LDA gives a (11-20) slab of rhombohedral RbAsF₆ [R-3] (film 7.6 angstroms in thickness) an electron affinity χ of 4.0 eV.
PBEsol gives a (001) slab of tetragonal InBi [P4/nmm] (film 14.7 angstroms in thickness) a surface formation energy of 0.3 J m⁻².
LDA predicts that a (100) slab of lautite (CuAsS) [Pnma] (film 22.5 angstroms in thickness) has a density of states within about 0.2 eV of the Fermi energy of 0.042 states/eV per atom.
PBE0@PBE gives a neutral C-on-Si antisite defect (C_Si) in rhombohedral SiC [R3m] ((111)-oriented, in-plane biaxial strain of -1%, supercell size 54 atoms) a theoretical max. energy gap near E_F of 2.817 eV and a theoretical ε(lowest unoccupied) − ε(highest occupied) of 2.817 eV. Experimentally, undoped SiC (8-layer polytype, P63mc) has a band gap of 2.8 eV (optical).